Computed values

Q: What does PBEsol+U give for tetragonal tungsten chromium oxide WCrO₆ (P4/mmm) (-2% biaxial strain in the (001) plane) (remark: doubtful)?
A: The highest spin moment of any atom is 0.420 μB.

Measurements on unstrained NaMnAs (PbFCl type, P4/nmm) find an ordered moment of 4.01 μB (for Mn, extrapolated to 0 K).
Task: estimate the DFT-PBE result for tetragonal sodium manganese arsenide NaMnAs (P4/nmm) (+2.25% shear strain between [110] and [001]).
Answer: highest spin moment of any atom 3.429 μB, strain energy Es 0.712 meV per atom and shearing stress 0.519 GPa

Task: estimate the DFT (r2SCAN) result for CsCoSiO4 (Pna21).
Answer: highest spin moment of any atom 3.010 μB

In the lab, BaFe2P2O8 (R-3) shows an ordered moment of 5 μB (for Fe, powder neutron diffraction).
Task: estimate the HSEsol result for triclinic BaFe₂P₂O₈ (P-1).
Answer: highest spin moment of any atom 3.679 μB

Task: estimate the PBE+U result for orthorhombic gadolinium palladium germanide GdPd₂Ge (Pnma).
Answer: highest spin moment of any atom 6.910 μB

Q: What does DFT-PBE give for orthorhombic La₂CoNi₂ intermetallic (Cmce)?
A: The highest spin moment of any atom is 0.000 μB.

Q: What does PBE+U give for tetragonal sodium thallium manganese fluoride NaTl₂MnF₆ (I4/mmm)?
A: The highest spin moment of any atom is 3.820 μB.

Q: What does DFT-PBE give for tetragonal K₂Fe₅Sn₃ intermetallic (I4/mmm)?
A: The highest spin moment of any atom is 2.350 μB.

As measured, CoFe0.5Al0.5 (Pm-3m) has an ordered moment of 2.68 μB (film, 10 nm, for Fe, 300 K, XMCD sum rules).
Q: What does DFT (LDA) give for orthorhombic Co₂FeAl intermetallic (Cmmm)?
A: The highest spin moment of any atom is 2.857 μB.

Q: What does hybrid DFT (HSE06) give for Rb2IrF6 (P-3m1)?
A: The highest spin moment of any atom is 0.563 μB.

Task: estimate the DFT (r2SCAN) result for tetragonal sodium manganese indium telluride NaMn₂InTe₄ (I-42m).
Answer: highest spin moment of any atom 4.327 μB

Task: estimate the DFT-PBE result for CoNi2Zr4P8 (P-4m2).
Answer: highest spin moment of any atom 0.700 μB

Task: estimate the rSCAN result for huntite-type LaFe₃B₄O₁₂ (remark: not the ground state).
Answer: highest spin moment of any atom 4.187 μB

Task: estimate the SCAN result for CoZnO2 (P3m1) (P3m1 order with 17% unlike pairs).
Answer: highest spin moment of any atom 2.634 μB

Task: estimate the DFT-PBE result for tetragonal Mn₃GeC (I4/mcm).
Answer: highest spin moment of any atom 2.190 μB

Q: What does DFT-PBE give for an atomically thin sheet of VSSe?
A: The highest spin moment of any atom is 0.947 μB.

Task: estimate the DFT (r2SCAN) result for orthorhombic calcium nickel molybdenum oxide Ca₄Ni₆MoO₁₆ (Fmm2).
Answer: highest spin moment of any atom 1.840 μB

Q: What does PBE+U give for monoclinic silver gold chromium oxide AgAuCrO₃ (C2/c)?
A: The highest spin moment of any atom is 2.910 μB.

Q: What does DFT-PBE give for rhombohedral cadmium manganese telluride CdMn₃Te₄ (R3m) (+0.8% biaxial strain in the (0001) plane)?
A: The highest spin moment of any atom is 4.368 μB, the strain energy Es is 0.813 meV per atom and the mean in-plane stress σ∥ (positive = tensile) is 0.506 GPa.

As measured, KCrS2 (R-3m) has an ordered moment of 3.04 μB (powder, for Cr, neutron diffraction).
Q: What does DFT (r2SCAN) give for rhombohedral potassium chromium disulfide (R-3m) (spins alternating (10-11) planes)?
A: The highest spin moment of any atom is 2.986 μB and the total energy with respect to the ferromagnetically initialized calculation is 43.55 meV per Cr atom.

Q: What does DFT (r2SCAN) give for Li6Ti2VF18 (P-3)?
A: The highest spin moment of any atom is 0.960 μB.

Task: estimate the PBE+U result for orthorhombic lithium lutetium iron oxide LiLu₄FeO₈ (Cmmm).
Answer: highest spin moment of any atom 4.220 μB

Task: estimate the DFT-PBE result for cubic lithium manganese sulfide LiMn₂S₄ (Fd-3m) (-2.25% uniaxial strain along [110]).
Answer: highest spin moment of any atom 2.460 μB, strain energy Es 1.972 meV per atom and tension-positive uniaxial stress -1.712 GPa

Q: What does PBE+U give for tetragonal cesium rubidium manganese fluoride Cs₂RbMnF₆ (I4/mmm)?
A: The highest spin moment of any atom is 3.820 μB.

Task: estimate the rSCAN result for cubic manganese dichloride (Fm-3m) (remark: not the ground state).
Answer: highest spin moment of any atom 4.616 μB

Q: What does DFT (r2SCAN) give for hexagonal cesium potassium cobalt oxide Cs₃K₃CoO₄ (P6₃mc)?
A: The highest spin moment of any atom is 2.540 μB.

Q: What does DFT-PBE give for rhombohedral barium hypomanganate (R-3m)?
A: The highest spin moment of any atom is 1.721 μB.

As measured, MnS (α, Fm-3m) has an ordered moment of 5 μB (for Mn, low temperature, neutron diffraction).
Q: What does revPBE give for orthorhombic manganese monosulfide (Cmc2₁)?
A: The highest spin moment of any atom is 3.974 μB.

In the lab, unstrained NaMnO2 (P-1) shows an ordered moment of 2.92 μB (for Mn, neutron powder diffraction).
Task: estimate the DFT-PBEsol result for triclinic sodium manganese(III) oxide (P-1) (-3.6% biaxial strain in the (001) plane).
Answer: highest spin moment of any atom 2.985 μB and mean in-plane stress σ∥ (positive = tensile) -9.747 GPa

Q: What does LDA+U give for tetragonal lanthanum bismuth nickel oxide La₂BiNiO₆ (P4/mmm) (remark: doubtful)?
A: The highest spin moment of any atom is 1.714 μB.

Task: estimate the PBE+U result for trigonal Eu₃Au₁₄Bi intermetallic (P3m1).
Answer: highest spin moment of any atom 6.720 μB

Task: estimate the DFT-PBEsol result for tetragonal calcium titanium manganese oxide Ca₂TiMnO₆ (P4/mmm) (remark: not the ground state).
Answer: highest spin moment of any atom 2.568 μB